Calculated properties

zirconium triselenide in P21/m, no. 11 was studied in r2SCAN+rVV10, where its volume equals 24 Å³/atom. Experimentally, it has a volume of 23.89 Å³/atom (diffraction). titanium nitride bromide in P4/nmm, no. 129 (wavelength: 850, thickness: 1500, diameter: 30, bias: 3, gap: HSE06, bands: hse06) was studied in HSE06, with r2SCAN's spin-orbit correction, where its computed band gap in the photodiode equals 1.42 eV. Within DFT-r2SCAN, Tc2Os3C in P-6m2, no. 187 is found to have a volume of 13 Å³/atom. ZnIn in P63/mmc was studied in r2SCAN+rVV10, where its plasma frequency along a equals 8.61 eV, its plasma frequency along b equals 8.61 eV, its plasma frequency along c equals 7.88 eV and its highest plasma frequency of any direction equals 8.61 eV.